Calculated properties

Fe2BSb (P21), +2.25% biaxial strain in the (001) plane, other dimensions held; DFT-PBE; calculated band gap 0.00 eV
cotunnite HfO$_2$, (010)-plane biaxial strain: -2%; DFT-PBE; calculated band gap 3.77 eV; vs experiment: unstrained HfO2 (phase not stated): band gap 5.9 eV
tetragonal PbTiO3 (P4mm), +0.8% biaxial strain in the (001) plane; PBEsol+U; calculated band gap 2.11 eV
Si$_2$AsP, 2D sheet, in-plane ε$_{xx}$ = ε$_{yy}$ = -2%; HSE06@PBE; calculated band gap 2.44 eV
half-Heusler YPtSb, (001)-plane biaxial strain: +2%; DFT (LDA); calculated band gap 0.00 eV; vs experiment: unstrained YPtSb (F-43m): band gap 0.16 eV (high-temperature resistivity)
Pt6GeSi2 (P-62m), -2% uniaxial strain along [11-20]; DFT-PBEsol; calculated band gap 0.00 eV
MgZn2O3 (P3m1), -1% uniaxial strain along [1-100]; HSE06@PBE; calculated band gap 3.07 eV; vs experiment: MgZn2O3 (alloy, P63mc): band gap 3.99 eV (film, optical transmission)
W$_3$ZrGeSi$_7$ (I4mm, tetragonal); DFT (LDA); calculated band gap 0.00 eV
cubic LaAlO$_3$, uniaxial strain ε = +1.5% along [110]; hybrid DFT (HSE06); calculated band gap 4.64 eV; vs experiment: unstrained LaAlO3 (perovskite): band gap 5.6 eV (d-state bandgap)
cubic RbZnF$_3$, (111)-plane biaxial strain: +0.5%; WC+SOC; calculated band gap 3.49 eV
TiO2 (P3221), -0.8% biaxial strain in the (0001) plane; DFT-PBEsol; calculated band gap 3.40 eV; vs experiment: unstrained TiO2 (phase not stated): band gap 3.03 eV (0 K)
WMoSe$_2$Te$_2$ (P$\bar{6}$m2, hexagonal); HSE06@PBE; calculated band gap 1.16 eV
Sc$_2$GaAlO$_6$ (P$\bar{6}$m2, hexagonal); PBE0; calculated band gap 5.79 eV
As$_2$S$_3$, 2D sheet; PBE0@PBE; calculated band gap 2.39 eV
ZnSiN2 (P-6m2); WC; calculated band gap 0.00 eV
AlN (P63/mmc); PW91; calculated band gap 1.86 eV; vs experiment: AlN (P63mc): band gap 5.9 eV
CaMg$_{14}$Nb (P$\bar{6}$m2, hexagonal); r²SCAN+D3(BJ); calculated band gap 0.00 eV
zinc-blende SiGe (F-43m); hybrid DFT (HSE06); calculated band gap 1.18 eV; vs experiment: Si0.5Ge0.5 (alloy, amorphous): optical gap 1.45 eV (film, hydrogenated a-Si,Ge:H, about 50 at.% Ge, glow discharge, Tauc plot)
hexagonal Gd$_2$O$_3$; PBE0; calculated band gap 6.32 eV; vs experiment: Gd2O3 (Ia-3): band gap 5.4 eV (at an unstated temperature)
In5Cl9 (R-3c), at 6 GPa; revTPSS; calculated band gap 2.09 eV
Sc$_2$InN$_3$ (Immm, orthorhombic); RPBE; calculated band gap 1.17 eV
AgCu$_2$Sn (R$\bar{3}$m, rhombohedral), external pressure of 3 GPa; DFT (r2SCAN); calculated band gap 0.00 eV
TaTiSi$_2$ (R$\bar{3}$m, rhombohedral); DFT (LDA); calculated band gap 0.00 eV
Sn$_2$HfTiO$_6$ (Amm2, orthorhombic); hybrid DFT (HSE06); calculated band gap 2.99 eV
HfTi$_4$Nb$_2$N$_7$ (R3m, rhombohedral), with the lattice vectors of HfTi$_4$V$_2$N$_7$; DFT-PBE; calculated band gap 0.00 eV
La2MnAlO6 (P4/mmm); hybrid DFT (HSE06); calculated band gap 0.00 eV
Y2O3 (R-3c); GLLB-SC; calculated band gap 8.16 eV; vs experiment: Y2O3 (cubic bixbyite, Ia-3): optical gap 5.71 eV (powder, diffuse reflectance)
Mg$_3$CdZn$_2$O$_6$ (P3m1, trigonal), +1% [11$\bar{2}$0] uniaxial strain, lateral dimensions fixed; PBE+D3(BJ); calculated band gap 0.63 eV
Ga$_4$AlAs$_5$ (R3m, rhombohedral); DFT-PBEsol; calculated band gap 0.29 eV; vs experiment: Al0.2Ga0.8As (alloy, F-43m): band gap 1.76 eV (film, low temperature, -400 mV bias, photocurrent onset)
h-BN, uniaxial strain ε = -2.4% along [11$\bar{2}$0]; HSE06@PBE; calculated band gap 4.85 eV; vs experiment: unstrained BN (hexagonal (h-BN), P63/mmc): band gap 5.8 eV (reflection)
1T-TiTe$_2$, external pressure of 1 GPa; optB88-vdW; calculated band gap 0.00 eV; vs experiment: TiTe2 (P-3m1) at ambient pressure: band gap 0 eV (metallic, no gap)
GaTe, 2D sheet, with the lattice vectors of GaSe; SCAN; calculated band gap 0.94 eV